Calculated properties

1. Li8HfO6 in R-3, +0.8% isotropic strain within the (0001) plane: HSE06@PBE calculated E_gap 7.29 eV
2. GeSi5C6 in Cm: HSE06@PBE calculated E_gap 2.27 eV
3. Al3As2Sb in Cm, using the Ga3As2Sb cell parameters: PBE0 calculated E_gap 2.05 eV
4. W2Mo2Se3Te5 in P3m1, +1% strain applied along the [0001] axis: HSE06@PBE calculated E_gap 0.93 eV
5. titanite-type MnSi2O5, in the ferromagnetic phase: DFT (PBEsol) calculated E_gap 1.84 eV
6. VPb2 in P6_222: revTPSS calculated E_gap 0.00 eV
7. InAlAsSb in Pm: HSE06 hybrid DFT calculated E_gap 0.70 eV
8. TiSSe in P-6m2, ordered P-6m2 structure with 0% unlike-atom pairs: GFN1-xTB (tight binding) (remark: doubtful: it relaxed to a cell whose proportions differ from the given one's by over 8%) calculated E_gap 0.00 eV
9. CNb2 in P-3m1: DFT (PBE) calculated E_gap 0.00 eV [measured: NbC0.5 (alloy, orthorhombic): band gap = 0 eV (a metal, no gap)]
10. Co3NiSi8 in C2/m, -0.5% biaxial strain in the (001) plane: DFT (PBEsol) calculated E_gap 0.00 eV
11. WMoSSe3 in P3m1: GLLB-SC calculated E_gap 1.17 eV
12. alpha-PtO2 in P-3m1, +3.6% biaxial strain in the (0001) plane, other dimensions held: r2SCAN meta-GGA calculated E_gap 1.33 eV [measured: PtO2 (P-3m1): band gap = 1.3 eV (film, optical)]
13. Cd3S2Se in P3m1, +1.5% isotropic strain within the (0001) plane: DFT-LDA calculated E_gap 0.44 eV
14. InAlP2 in P-4m2, -0.5% biaxial strain in the (001) plane: B3PW91 calculated E_gap 2.80 eV [measured: Al0.5In0.5P (alloy, F-43m): smallest direct gap = 2.69 eV (film, 5 K)]
15. half-Heusler ScNiBi: GW (G₀W₀@PBE) calculated E_gap 0.50 eV
16. AlGa in P4/mmm, at 2 GPa: DFT-LDA calculated E_gap 0.00 eV